When CuAlO2 (R-3m) is measured, the volume is 10.04 Å³/atom (diffraction). PET-OMAD-S (machine-learned potential) gives copper(I) aluminate (space group R-3m, no. 166) a volume of 9.2 Å³ per atom.

r2SCAN+D3(BJ) predicts that La3Al (space group Pm-3m) has a volume of 30.2 Å³ per atom.

PBEsol+SOC gives tungsten silicide (space group P6/mmm, no. 191) (remark: doubtful: it includes the strain energy of another functional's geometry) an energy relative to the P6222 structure of 609.5 meV/atom.

r²SCAN predicts that Mo5Ge3 (space group I4/mcm) (-1.6% biaxial strain in the (001) plane) has a density of states within about 0.4 eV of the Fermi level of 0.619 states/eV per atom, an energy relative to the unstrained cell of 11.34 meV/atom and a mean in-plane stress, positive in tension of -7.841 GPa.

In experiments on GaAs (F-43m), the Poisson's ratio is 0.29 (sphalerite), the Vickers hardness is 7.5 GPa (sphalerite, 50 g load), the longitudinal speed of sound is 5.2 km/s (cubic), the transverse speed of sound is 3.35 km/s (300 K) and the Debye temperature is 362 K (273.2 K, calorimetric). GGA-PBEsol gives zinc-blende gallium monoarsenide a Poisson's ratio (Hill average) of 0.243, a Vickers hardness (empirical estimate) of 6.529 GPa, a longitudinal speed of sound in a polycrystal of 4.902 km/s, a transverse speed of sound in a polycrystal of 2.858 km/s and an elastic Debye temperature of 333.4 K.

PBE0@PBE predicts that ordered Rb0.4K0.6Cl (space group C2/m, no. 12) has a calculated smallest direct gap of 7.415 eV.

As measured, InN (P63mc) has a band gap of 0.68 eV (300 K, direct). HSE predicts that wurtzite InN (space group P63mc) has a calculated band gap of 0.73 eV.

r²SCAN predicts that a free-standing 2D crystal of Bi1 In1 Se1 Te2 has a calculated band gap of 0.97 eV.